| formula | space group | case | functional | remark | V/N [Å^3/atom] | observed |
|---|---|---|---|---|---|---|
| CdMgO₆Sn₂ | R3, no. 146 | -1% biaxial strain in the (0001) plane | DFT (PBEsol) | - | 12 | - |
| LuO₆Y₃ | R3, no. 146 | +2.4% biaxial strain in the (0001) plane | DFT (PBE) | - | 15 | - |
| AlAsInSb | R3m, no. 160 | - | SevenNet-l3i5 (machine-learned potential) | - | 30 | - |
| W3MoSi8 | C2/m | +3% biaxial strain in the (001) plane | MACE-MPA-0 (machine-learned potential) | - | 14 | - |
| NbS₂Se₂W | P3m1, no. 156 | -2.4% biaxial strain in the (0001) plane | DFT (LDA) | - | 18 | - |
| MgCd2O3 | P-3m1 | +1% biaxial strain in the (0001) plane | MACE-MPA-0 (machine-learned potential) | - | 12 | - |
| Li2ClBr | P3m1 | +1% biaxial strain in the (0001) plane | DFT (r2SCAN) | - | 23 | - |
| ordered In₀.₅Ga₀.₅Se | I222, no. 23 | +1% biaxial strain in the (001) plane | PET-MAD-S 1.6 (machine-learned potential) | - | 26 | - |
| luzonite-type In₀.₇₅Ga₀.₂₅As | P4̄3m, no. 215 | - | DFT (LDA) | - | 26 | - |
| Bi₃Ge₄ScTe₁₀ | Pm, no. 6 | - | DFT (r2SCAN) | - | 33 | - |
| GeO₃Ti | Pm3̄m, no. 221 | - | DFT (r2SCAN) | - | 11 | - |
| In2Si2O7 | C2/m | - | DFT (PBEsol) | - | 12 | volume = 11.89 Å³/atom (300 K, diffraction) |
| Mn2AlB2 MAB phase | Cmmm | - | DFT (PBE) | - | 9 | volume = 9.35 Å³/atom (diffraction) |
| wurtzite GaSb | - | - | SevenNet-0 (machine-learned potential) | - | 30 | - |
| OSTa | Pmn2₁, no. 31 | - | DFT (PBE) | - | 16 | - |
| ZnAl | Cm | -0.5% biaxial strain in the (001) plane | DFT (PBE) | - | 16 | - |
| CGe₃ | P3m1, no. 156 | +2.4% biaxial strain in the (10-10) plane | DFT (PBEsol) | - | 17 | - |
| HfO₆Sr₂Ti | P4/mmm, no. 123 | at 12 GPa | DFT (PBEsol) | - | 12 | - |
| YScGa2O6 | P21/c | -1% biaxial strain in the (001) plane | DFT (PBEsol) | - | 12 | - |
| HfMoN2 | P-6m2 | - | MACE-MPA-0 (machine-learned potential) | doubtful: it relaxed to a cell whose proportions differ from the given one's by over 8% | 11 | - |
| tetragonal GeO₂ | - | -0.5% biaxial strain in the (001) plane | DFT (r2SCAN) | - | 9 | unstrained GeO2 (P42/mnm): volume = 9.26 Å³/atom (diffraction) |
| CdSe | P63/mmc | - | revPBE+D3(BJ) | - | 23 | CdSe (P63mc): volume = 28.05 Å³/atom (diffraction) |
| NbReV₂Zr₂ | C2/m, no. 12 | +3% biaxial strain in the (010) plane | PET-MAD-S 1.6 (machine-learned potential) | - | 18 | - |
| InTe | Fm-3m | -2.4% biaxial strain in the (001) plane | PBE+D3(BJ) | - | 29 | unstrained InTe (Fm-3m): volume = 29.22 Å³/atom (diffraction) |